DFT results

[rVV10] PbSnSeTe in Pmn2₁: crystallographic density D_x = 6.803 g cm⁻³, avg. NN distance r_NN = 2.961 Å, a-axis lattice constant = 4.488 Å, lattice constant b = 12.35 Å, lattice constant c = 4.691 Å, Pb-site bond length averaged over the 3 nearest neighbours = 3.131 Å
[DFT-r2SCAN] SnZn₂Ba₂As in P6̄m2: crystallographic density D_x = 5.633 g cm⁻³, avg. NN distance r_NN = 2.945 Å, a-axis lattice constant = 4.549 Å, lattice constant c = 9.856 Å, Zn-site bond length averaged over the 3 nearest neighbours = 2.626 Å
[DFT-HSE06] AlNbO4 in F-43m: crystallographic density D_x = 2.176 g cm⁻³, avg. NN distance r_NN = 1.760 Å, a-axis lattice constant = 8.249 Å, Nb-site bond length averaged over the 4 nearest neighbours = 1.825 Å
[DFT-r2SCAN] Sn₂Al₄TeS in I4̄: crystallographic density D_x = 3.817 g cm⁻³, avg. NN distance r_NN = 2.541 Å, a-axis lattice constant = 6.017 Å, lattice constant c = 12.14 Å, Al-site bond length averaged over the 4 nearest neighbours = 2.616 Å
[r²SCAN+D3(BJ)] BiSbAlS₄I in Cm: crystallographic density D_x = 5.060 g cm⁻³, avg. NN distance r_NN = 2.562 Å, a-axis lattice constant = 12.02 Å, lattice constant b = 3.771 Å, lattice constant c = 9.885 Å, ∠(a, c) of the conventional cell = 116.2 °
[DFT-r2SCAN] GaPd₂Zr in Fm3̄m: crystallographic density D_x = 9.406 g cm⁻³, avg. NN distance r_NN = 2.778 Å, a-axis lattice constant = 6.415 Å, Ga-site bond length averaged over the 8 nearest neighbours = 2.778 Å [experiment: a = 6.375 Å (polycrystal, powder XRD)]
[DFT-r2SCAN] Hg7S3SeTe3 in R3m: crystallographic density D_x = 7.648 g cm⁻³, avg. NN distance r_NN = 2.659 Å, a-axis lattice constant = 4.412 Å, lattice constant c = 75.83 Å, Hg-site bond length averaged over the 4 nearest neighbours = 2.709 Å
[DFT-r2SCAN] Mg₃Te₂Se in Immm: crystallographic density D_x = 4.622 g cm⁻³, avg. NN distance r_NN = 2.836 Å, a-axis lattice constant = 4.089 Å, lattice constant b = 5.804 Å, lattice constant c = 12.33 Å, Te-site bond length averaged over the 6 nearest neighbours = 2.948 Å
[DFT-r2SCAN] HfMg in P4/nmm: crystallographic density D_x = 7.493 g cm⁻³, avg. NN distance r_NN = 3.051 Å, a-axis lattice constant = 3.056 Å, lattice constant c = 9.625 Å, Mg-site bond length averaged over the 12 nearest neighbours = 3.211 Å
[DFT-PBEsol] Cu₇FeCo₂ in Pm: crystallographic density D_x = 9.240 g cm⁻³, avg. NN distance r_NN = 2.463 Å, a-axis lattice constant = 4.348 Å, lattice constant b = 2.495 Å, lattice constant c = 10.35 Å, ∠(a, c) of the conventional cell = 98.12 °
[DFT-r2SCAN] Hf4NiCu in P4/mmm: crystallographic density D_x = 12.77 g cm⁻³, avg. NN distance r_NN = 2.796 Å, a-axis lattice constant = 3.167 Å, lattice constant c = 10.84 Å, Ni-site bond length averaged over the 8 nearest neighbours = 2.759 Å
[DFT-r2SCAN] Cd₂TlMn₃Ti₆ in Cmmm: crystallographic density D_x = 7.657 g cm⁻³, avg. NN distance r_NN = 2.656 Å, a-axis lattice constant = 4.305 Å, lattice constant b = 12.93 Å, lattice constant c = 6.866 Å, Cd-site bond length averaged over the 12 nearest neighbours = 2.987 Å